Q: What does r2SCAN meta-GGA give for monoclinic GaIr (C2/m) (without spin polarization)?
A: The crystal density is 15.55 g cm⁻³, the crystal binding energy relative to isolated atoms is 5.42 eV/atom and the DOS at EF is 0.221 per eV per atom.

Task: estimate the r2SCAN meta-GGA result for Ba3SeO6 (R-3).
Answer: magnetic moment per atom 0.00 μB/atom

Q: What does r2SCAN+U give for β-BiFeO3 (Pnma)?
A: The G is 76 GPa and the Young's modulus E is 200 GPa.

Task: estimate the r2SCAN+U result for monoclinic IrO3V (Pm).
Answer: atomic volume 10.7 Å³/atom

Task: estimate the r2SCAN meta-GGA result for orthorhombic Hf5Nb3 (Pmmn).
Answer: enthalpy of formation 0.06 eV/atom

Task: estimate the diffusion Monte Carlo on cohesion (with LDA's fixed nodes, against r2SCAN) result for rhombohedral AlBe3C3Sc (R3m).
Answer: DMC correction to E_coh -0.23 eV/atom

Q: What does r2SCAN+rVV10 give for Y2TaTe5 (P-1)?
A: The atomic volume is 32.1 Å³/atom.

Task: estimate the r2SCAN meta-GGA result for a (11-23)-oriented surface of rhombohedral CCr6N3 (R3).
Answer: γ_surf 1.66 J m-2

Task: estimate the r2SCAN+rVV10 result for triclinic MoO3Sn (P-1).
Answer: enthalpy of formation -1.81 eV/atom

Task: estimate the r2SCAN meta-GGA result for triclinic As2BaO5Zn (P-1).
Answer: enthalpy of formation -1.86 eV/atom

Task: estimate the r2SCAN meta-GGA result for trigonal IrO6Sc2 (P321).
Answer: enthalpy of formation -2.44 eV/atom

Task: estimate the r2SCAN meta-GGA result for a (30-31)-oriented surface of hexagonal Co3Ni4Pt (P-6m2).
Answer: γ_surf 2.26 J m-2

Q: What does r2SCAN+U give for monoclinic Cu3MgO12Si4 (P2_1/m)?
A: The atomic volume is 11.7 Å³/atom.

Task: estimate the HSEsol result for tetragonal Ag2MgSe4Si (I-4).
Answer: computed E_gap 2.13 eV

Q: What does r2SCAN meta-GGA give for Lu10Mo3Fe15CoAl (R3m)?
A: The atomic volume is 16.4 Å³/atom.

Q: What does r2SCAN meta-GGA give for a (10-2)-oriented surface of monoclinic GeMoV8 (P2/m)?
A: The γ_surf is 2.44 J m-2.

Q: What does r2SCAN+U give for Mg12Ni3O16 (I4/mmm)?
A: The atomic volume is 9.4 Å³/atom.

Q: What does r2SCAN+U give for monoclinic NbO4W (P2/c)?
A: The crystal density is 7.96 g cm⁻³ and the decomposition energy (negative if stable) is 38 meV per atom.

Q: What does r2SCAN+rVV10 give for triclinic Mo2Te4Ti (P-1) (remark: the magnetic order is undecided)?
A: The magnetic moment per atom is 0.00 μB/atom.

Task: estimate the r2SCAN meta-GGA result for tetragonal AgAl2CuS4 (I-4).
Answer: G 28 GPa and Young's modulus E 76 GPa

Task: estimate the r2SCAN meta-GGA result for a (121)-oriented surface of orthorhombic N3ReY (Pnma).
Answer: γ_surf 1.26 J m-2

Q: What does r2SCAN+U give for β-MnO2 (P4_2/mnm)?
A: The computed E_gap is 0.72 eV.
Measurements on it find a band gap of 0.26 eV (powder).

Q: What does HSE06 with spin-orbit coupling give for tetragonal F4KMoNaO2 (P4/nmm)?
A: The computed E_gap is 3.34 eV.

Task: estimate the HSE06 hybrid DFT result for Be2SiO4 (I-42d).
Answer: computed smallest direct gap 8.12 eV
When Be2SiO4 (R-3) is measured, the band gap is 8.5 eV (single crystal, 300 K, estimate from VUV reflection and luminescence excitation spectra).

Q: What does r2SCAN meta-GGA give for rhombohedral AuInO4Zn2 (R-3m) (remark: the crystal is unstable)?
A: The ΔE for loss of Zn as a solid is 2.89 eV per Zn atom.

Task: estimate the r2SCAN meta-GGA result for a (11-23)-oriented surface of rhombohedral O6Sc3V (R-3) (remark: may be polar).
Answer: γ_surf 1.43 J m-2

Task: estimate the r2SCAN meta-GGA result for orthorhombic AgGaO5Si (Pnnm).
Answer: crystal density 4.59 g cm⁻³, decomposition energy (negative if stable) 145 meV per atom and crystal binding energy relative to isolated atoms 4.78 eV/atom

Task: estimate the r2SCAN meta-GGA result for tetragonal Cu2Fe3S3 (I-4m2).
Answer: atomic volume 15.2 Å³/atom

Q: What does HSE06 hybrid DFT give for rhombohedral CuO3Os (R-3c)?
A: The computed smallest direct gap is 1.16 eV and the crystal density is 9.72 g cm⁻³.

Task: estimate the r2SCAN+U result for orthorhombic BiFe2O6Sb (Cmc2_1).
Answer: crystal density 6.57 g cm⁻³ and decomposition energy (negative if stable) 53 meV per atom

Task: estimate the r2SCAN meta-GGA result for orthorhombic LiN4Sc2Ta (Pbca).
Answer: atomic volume 11.1 Å³/atom

Task: estimate the r2SCAN meta-GGA result for tetragonal AuCuMgO2 (P4/mmm).
Answer: computed E_gap 0.00 eV